| Formula | Space group | System | Functional | Remark | Index of refraction | Birefringence δ | measured |
|---|---|---|---|---|---|---|---|
| tetragonal CdP2 | - | based on the r2SCAN crystal structure | r²SCAN with spin-orbit coupling, by independent particles and with the shift to HSE06's gap, at long wavelengths | - | 2.91 | 0.0589 | refractive index = 3.422 (single crystal, at 632.8 nm, in the basal plane, 293 K) |
| trigonal Nb4Sr5O15 | P-3c1 | - | HSE06+D3 | of the electrons alone, at long wavelengths | 2.06 | 0.124 | - |
| NdScO3 | Pnma | - | HSEsol | of the electrons alone, at long wavelengths | 2.07 | 0.0489 | NdScO3 (Pnma): refractive index = 2.15 (film, ellipsometry at 400 nm) |
| orthorhombic Ti4BaO9 | Pmmn | - | r²SCANh | of the electrons alone, at long wavelengths | 2.21 | 0.0626 | refractive index = 2.38 (orthorhombic, at 589 nm, least principal value) |
| alpha-SnS | Pnma | - | DFT (LDA) | of the electrons alone, at long wavelengths | 4.44 | 0.450 | SnS (Pnma): refractive index = 3.6 (single crystal, doped, infrared reflectivity) |
| scheelite-type MoCaO4 | I41/a | based on the r2SCAN crystal structure | r²SCAN with independent particles and HSE06's gap, at 589 nm | - | 2.11 | 0.0662 | refractive index = 1.974 (powellite, tetragonal, at 589 nm), size of the birefringence = 0.011 (powellite, at 589 nm) |
| tetragonal KN3 | - | based on the r2SCAN crystal structure | hybrid DFT (HSE06) | on the structure from r²SCAN, of the electrons alone, at long wavelengths | 1.57 | 0.227 | size of the birefringence = 0.14 (at 589 nm, approximate value) |
| chalcopyrite SnCdP2 | - | - | r²SCAN+D3 | of the electrons alone, at long wavelengths | 3.25 | 0.0441 | refractive index = 3.1 (chalcopyrite, at 1600 nm) |
| Na2MoO4 | Fd-3m | - | r²SCANh | of the electrons alone, at long wavelengths | 1.66 | 0.000 | refractive index = 1.714 |
| olivine-type Al2BeO4 | - | - | RPBE | of the electrons alone, at long wavelengths | 1.78 | 0.00972 | refractive index = 1.748 (chrysoberyl, natural mineral), size of the birefringence = 0.009 (chrysoberyl, single crystal, natural gem) |
| BaY2ZnO5 | Pnma | on the r2SCAN+D4 structure | DFT (r2SCAN) | of the electrons alone, at long wavelengths | 2.05 | 0.0210 | - |
| cubic WZnBa2O6 | Fm-3m | - | revPBE+D3 | of the electrons alone, at long wavelengths | 2.21 | 0.000 | - |
| monoclinic V4Ba3O13 | C2/c | - | r²SCANh | of the electrons alone, at long wavelengths | 1.79 | 0.0480 | - |
| hexagonal Pb5P3O12Cl | P63/m | geometry optimized at the r²SCAN-D4 level | DFT (r2SCAN) | of the electrons alone, at long wavelengths | 2.03 | 0.00347 | refractive index = 2.06 (pyromorphite, at 589 nm, single value), size of the birefringence = 0.01 (pyromorphite, at 589 nm, uniaxial negative) |
| Ruddlesden-Popper Sr2TiO4 | I4/mmm | on the r2SCAN structure | r²SCAN with independent particles and HSE06's gap, at long wavelengths | - | 2.05 | 0.0304 | - |
| perovskite TaKO3 | - | - | HSEsol | of the electrons alone, at long wavelengths | 2.14 | 0.000 | refractive index = 2.24 (cubic perovskite, at 633 nm, 298 K) |